DFT results

r2SCAN predicts that Cd<sub>2</sub>Pb<sub>2</sub>Se<sub>3</sub>Te (P3m1, trigonal) has a formation energy of -0.55 eV/atom.

HSE06 gives Cu<sub>2</sub>CdGeSe<sub>2</sub>Te<sub>2</sub> (Fmm2, orthorhombic) a computed smallest direct gap of 0.593 eV.

HSE06 predicts that WTi<sub>8</sub> (I4/mmm, tetragonal) has a density of states within about 0.2 eV of the Fermi level of 1.404 states/eV per atom.

PBEsol predicts that Cs2KIrO6 (Fm-3m) has a bulk modulus of 40 GPa.

r2SCAN+rVV10 predicts that C11b Cr2Al (I4/mmm) has a volume of 12.2 Å³/atom.

rev-vdW-DF2 gives ordered ZrS<sub>1.5</sub>Se<sub>0.5</sub> (C2/m, monoclinic) a formation energy of -1.61 eV/atom.

MS1 predicts that KCuF6 (R-3) has a volume of 14.3 Å³/atom.

r2SCAN gives NbW7 (P4/mmm) (+1.2% uniaxial strain along [110]) a lattice constant a of 4.522 Å, a lattice constant c of 6.340 Å, a density of 17.67 g/cm³, a mean distance to the nearest neighbour of 2.758 Å, a shortest distance from W to its first shell of neighbours of 2.754 Å and a longest distance from W to its first shell of neighbours of 2.769 Å.

PBEsol+DMFT predicts that FeCu<sub>2</sub> (P2<sub>1</sub>/m, monoclinic) (on the lattice of FeIr2) has a computed band gap of 0.00 eV.

MACE-MPA-0 (machine-learned potential) gives NaCu<sub>2</sub>VS<sub>4</sub> (P-42m, tetragonal) a lowest optical phonon at the zone centre (negative if imaginary) of 67.69 cm⁻¹.

HSEsol gives CaIn<sub>2</sub>I<sub>4</sub> (C2/m, monoclinic) a computed band gap of 2.85 eV.

HSE06 predicts that NaHoO<sub>2</sub> (R-3m, rhombohedral) has a largest spin moment on one atom of 3.956 μB.

MACE-MPA-0 (machine-learned potential) predicts that Cs<sub>2</sub>NaMnH<sub>6</sub> (P-3m1, trigonal) (-3% biaxial strain in the (0001) plane) has an energy relative to the unstrained cell of 5.435 meV/atom and a mean in-plane stress, positive in tension of -1.481 GPa.

r2SCAN gives Ru<sub>7</sub>Al (Fm-3m, cubic) a bulk modulus of 299 GPa.

r2SCAN-L predicts that PtAg<sub>3</sub> (Pm-3m, cubic) (+2.4% shear strain between [001] and [110]) has a density of states within about 0.2 eV of the Fermi level of 0.257 states/eV per atom, a mean Fermi velocity of 9.331 10⁵ m/s, an energy relative to the unstrained cell of 1.376 meV/atom and a shear stress of 1.184 GPa.

r2SCAN gives Rh<sub>5</sub>Fe (P4/mmm, tetragonal) (at 10 GPa) (remark: not the ground state) a net magnetic moment of 0.51 μB/atom.

SOGGA11 gives C28H15N5 (P-1) (remark: doubtful: the gap is so narrow that the bands may be crossed or inverted) a computed smallest direct gap of 0.070 eV.

LDA (VWN) gives Na2HfTaO6 (P4/mmm) a density of states within about 0.2 eV of the Fermi level of 0.552 states/eV per atom.

SevenNet-l3i5 (machine-learned potential) gives CrCo<sub>2</sub>NiN (P4/mmm, tetragonal) a bulk modulus of 194 GPa.

SevenNet-0 (machine-learned potential) predicts that W<sub>2</sub>CoNi<sub>4</sub>Cu (P4/mmm, tetragonal) has a bulk modulus of 264 GPa.

optB88-vdW predicts that La4O3 (I4/mmm) (+1% biaxial strain in the (001) plane) has a density of states within about 0.2 eV of the Fermi level of 0.767 states/eV per atom.

PET-MAD-S 1.6 (machine-learned potential) predicts that Ba<sub>2</sub>Cu<sub>2</sub>BiAs (P-6m2, hexagonal) (P-6m2 order with 50% unlike pairs) has an energy relative to the P-6m2 order with 0% unlike pairs of -11.47 meV/atom.

r2SCAN gives W<sub>4</sub>GeC (P2/c, monoclinic) a volume of 15.6 Å³/atom.

MACE-MPA-0 (machine-learned potential) gives TiMnRh<sub>2</sub> (P4/mmm, tetragonal) (remark: not the ground state) a formation energy of -0.59 eV/atom.

r2SCAN predicts that USbSe (P4/nmm, tetragonal) has a volume of 26.4 Å³/atom. Experimentally, USbSe (P4/nmm) has a volume of 25.20 Å³/atom (diffraction).

PBEsol+SOC predicts that Fe<sub>2</sub>Co<sub>2</sub>Ga (R-3m, rhombohedral) has a net magnetic moment of 1.49 μB/atom.

GW (G0W0@PBEsol) gives RbLiSiF<sub>6</sub> (P312, trigonal) a computed smallest direct gap of 11.46 eV.

r2SCAN predicts that Co<sub>5</sub>Al<sub>4</sub> (I4/mmm, tetragonal) has a density of 6.056 g/cm³, a mean distance to the nearest neighbour of 2.449 Å, a lattice constant a of 7.667 Å, a lattice constant c of 3.756 Å and a mean distance from the Al site to its 12 nearest neighbours of 2.634 Å.

PBEsol predicts that ScGa (Pnma, orthorhombic) (on the lattice of ScSi) has a bulk modulus of 124 GPa.

CHGNet 0.3.0 (machine-learned potential) predicts that discandium carbide (P-3m1, trigonal) (-0.75% biaxial strain in the (0001) plane) has an energy relative to the unstrained cell of 1.067 meV/atom and a mean in-plane stress, positive in tension of -1.136 GPa.

HSE06 gives LiGaSnSe<sub>4</sub> (C2, monoclinic) a lattice constant a of 8.353 Å, a lattice constant b of 10.79 Å, a lattice constant c of 5.906 Å, a density of 4.511 g/cm³ and a mean distance to the nearest neighbour of 2.460 Å.

PET-OMat-S (machine-learned potential) gives Ru<sub>4</sub>Pt<sub>3</sub> (Imm2, orthorhombic) a shear modulus (Hill average) of 142.9 GPa, a Young's modulus (Hill average) of 364.2 GPa, a Poisson's ratio (Hill average) of 0.274, a longitudinal speed of sound in a polycrystal of 5.334 km/s, a transverse speed of sound in a polycrystal of 2.974 km/s and an elastic Debye temperature of 404.1 K.